formula	symmetry	case	functional	remark	result	expt.
C54 titanium digermanide	Fddd	(001) biaxial strain, ε = -0.5%	MS-PBEl	-	volume 15.7 Å³ per atom	unstrained TiGe2 (Fddd): volume = 15.97 Å³/atom (diffraction)
ZnAg2GeTe4	I-4	-	AM05	doubtful: it includes the strain energy of another functional's geometry	formation energy -0.14 eV per atom	-
Ba5SSe4	Immm	-	DFT (r2SCAN)	-	transverse speed of sound in a polycrystal 2.215 km/s; elastic Debye temperature 221.9 K	-
3R-silver aluminate	-	(0001) plane strained biaxially by +1%, remaining dimensions unchanged	LAK	-	energy relative to the unstrained cell 2.435 meV/atom; mean in-plane stress, positive in tension 3.748 GPa	-